Simulation summary

Compound & Space group & Case & Theory & Remark & V/N [A^3/atom] & lab value \\
\hline
orthorhombic BaCuO$_2$ (barium cuprate) & Pmma, orthorhombic & - & DFT (r2SCAN) & - & 15.9 & - \\
monoclinic GeHfO$_4$ & P2$_1$, monoclinic & - & DFT-PBE & - & 21.9 & GeHfO4 (I41/a): volume = 10.34 Å³/atom (diffraction) \\
monoclinic HfZr$_2$O$_6$ & C2, monoclinic & - & revPBE & - & 25.5 & - \\
monoclinic MgPb$_3$S$_2$Se$_2$ & Cm, monoclinic & - & DFT-PBEsol & - & 25.0 & - \\
trigonal Ti$_2$Ta$_3$Nb$_3$C$_4$ & P3m1, trigonal & -0.5% axial strain in the [0001] direction & optB88-vdW & - & 13.8 & - \\
MgCr2O4 & Fd-3m & - & MACE-MPA-0 (machine-learned potential) & not the ground state & 10.9 & volume = 10.33 Å³/atom (diffraction) \\
cubic SrCaHfPbO$_6$ & F-43m, cubic & - & DFT-PBEsol & - & 14.2 & - \\
rock-salt CdTe & Fm-3m & - & DFT-PBE & - & 28.7 & CdTe (F-43m): volume = 34.01 Å³/atom (diffraction) \\
orthorhombic Li$_3$TaAs$_2$Cl$_2$ & Fmm2, orthorhombic & under 3 GPa pressure & DFT-PBEsol & - & 16.8 & - \\
tetragonal Mn$_2$CuZn & P4/mmm, tetragonal & - & PET-OMat-S (machine-learned potential) & not the ground state & 13.4 & - \\
hexagonal WMo$_2$N$_3$ & P6$_3$/mmc, hexagonal & - & PET-MAD-S 1.6 (machine-learned potential) & - & 10.0 & - \\
tetragonal PtPd$_2$ & I4/mmm, tetragonal & +1% axial strain in the [100] direction & EAM (force field) & - & 14.7 & - \\
rhombohedral Ni$_4$GeSi$_3$ & R3, rhombohedral & +1% (0001) biaxial strain & DFT-PBEsol & - & 11.7 & - \\
orthorhombic CrTaS$_4$ & Cmmm, orthorhombic & -1.5% axial strain in the [010] direction & DFT-PBEsol & - & 18.2 & - \\
monoclinic RbFeGe$_3$O$_8$ & C2, monoclinic & - & PBE+U & - & 17.6 & - \\
hexagonal Al$_2$TeSe & P-6m2, hexagonal & - & r²SCAN+D4 & - & 28.3 & - \\